With r²SCAN, we obtain for L12 Fe3Ge (-3% [111] uniaxial strain, lateral dimensions fixed) a total magnetic moment per atom of 1.93 Bohr magnetons per atom. When unstrained Fe3Ge (Pm-3m) is measured, the net moment is 1.65 μB/atom (by magnetisation measurements).
With PBEsol+SOC, we obtain for Ba2CoSn (No. 160) a total magnetic moment per atom of 0.24 Bohr magnetons per atom.
With HSE12s, we obtain for FePt2 (No. 71) (remark: doubtful: it relaxed to a cell whose proportions differ from the given one's by over 8%) a total magnetic moment per atom of 1.46 Bohr magnetons per atom.
Calculations on Heusler FeCo2Sn (No. 225) with r2SCAN+rVV10 yield a total magnetic moment per atom of 1.50 Bohr magnetons per atom. As measured, FeCo2Sn (Fm-3m) has a saturation moment per atom of 1.295 μB (film, 5 K, magnetometry).
Calculations on Fe3Zn (R-3m) with r²SCAN yield a total magnetic moment per atom of 1.94 Bohr magnetons per atom.
With BEEF-vdW, we obtain for CaFe2Si2 (No. 69) a total magnetic moment per atom of 0.35 Bohr magnetons per atom.
Calculations on Ni5Al (No. 65) (uniaxially strained by -4.5% along [001]) with DFT-LDA yield a total magnetic moment per atom of 0.19 Bohr magnetons per atom.
With SOGGA11-X, we obtain for EuMnSbF (No. 59) a total magnetic moment per atom of 0.00 Bohr magnetons per atom.
Calculations on Mn2CoSn (F-43m) with SCAN (remark: doubtful: the run may have ended in a false, metastable or unconverged electronic or spin state) yield a total magnetic moment per atom of 2.25 Bohr magnetons per atom. As measured, it has a saturation moment per atom of 0.745 μB (polycrystal, 5 K, SQUID).
Calculations on CoGe2I6 (No. 12) with rVV10 yield a total magnetic moment per atom of 0.33 Bohr magnetons per atom.
Calculations on CsNaMoCl6 (No. 149) (+1.2% (0001) biaxial strain) with HSE yield a total magnetic moment per atom of 0.22 Bohr magnetons per atom.
Calculations on VSb4 (No. 15) with PBEsol+SOC yield a total magnetic moment per atom of 0.14 Bohr magnetons per atom.
With r²SCAN, we obtain for PbInFeF6 (P3m1) a total magnetic moment per atom of 0.56 Bohr magnetons per atom.
Calculations on TiReSSe3 (P3m1) with rVV10 yield a total magnetic moment per atom of 0.09 Bohr magnetons per atom.
With HISS, we obtain for Be3Mn3Se4Te2 (No. 156) (remark: not the ground state) a total magnetic moment per atom of 1.25 Bohr magnetons per atom.
With r²SCAN, we obtain for CaNi4O8 (R-3m) (+1.5% biaxial strain in the (0001) plane) a total magnetic moment per atom of 0.15 Bohr magnetons per atom.
With OFR2, we obtain for MnPd2Ga (No. 225) a total magnetic moment per atom of 1.04 Bohr magnetons per atom.
With GGA-PBEsol, we obtain for ScCo4Zn (No. 216) (uniaxially strained by +4.5% along [111]) a total magnetic moment per atom of 0.75 Bohr magnetons per atom.
With GGA-PBEsol, we obtain for FeIr7 (Fm-3m) (at 15 GPa) (remark: not the ground state) a total magnetic moment per atom of 0.18 Bohr magnetons per atom.
Calculations on PdPtNi8 (No. 83) with r²SCAN yield a total magnetic moment per atom of 0.68 Bohr magnetons per atom.
With HSE, we obtain for MnRuZn4 (No. 123) (remark: doubtful: the cell isn't fully relaxed) a total magnetic moment per atom of 0.81 Bohr magnetons per atom.
Calculations on MnZn3Te4 (P-42m) (+1.6% biaxial strain in the (110) plane, other dimensions held) with revM11 yield a total magnetic moment per atom of 0.00 Bohr magnetons per atom.
With optB86b-vdW+U, we obtain for MoTlOCl4 (C2) (+1.5% biaxial strain in the (100) plane) a total magnetic moment per atom of 0.14 Bohr magnetons per atom.
Calculations on TiIrCoAl (No. 216) (external pressure of 8 GPa) with r²SCAN yield a total magnetic moment per atom of 0.25 Bohr magnetons per atom.
Calculations on Ni3Co2Cu (No. 164) with PBEsol+SOC yield a total magnetic moment per atom of 0.85 Bohr magnetons per atom.
Calculations on TaMn2S6 (No. 12) with HSE yield a total magnetic moment per atom of 0.75 Bohr magnetons per atom.
With r2SCAN+rVV10, we obtain for Fe2AuC (No. 12) a total magnetic moment per atom of 0.93 Bohr magnetons per atom.
With revPBE0, we obtain for MnCoF6 (No. 148) (remark: not the ground state) a total magnetic moment per atom of 0.75 Bohr magnetons per atom.
With SOGGA, we obtain for Ba2SrNiO4 (No. 15) a total magnetic moment per atom of 0.25 Bohr magnetons per atom.
Calculations on Ca2GdO3 (No. 164) with HSE (remark: not the ground state) yield a total magnetic moment per atom of 1.26 Bohr magnetons per atom.
With GGA-PBEsol, we obtain for Ta3Cr (Pm-3n) (on the lattice of Mo3Cr) (remark: doubtful: two programs disagree under PBEsol) a total magnetic moment per atom of 0.02 Bohr magnetons per atom.
With GGA-PBEsol, we obtain for IrNi (No. 221) (constrained to the IrAl lattice) a total magnetic moment per atom of 0.00 Bohr magnetons per atom.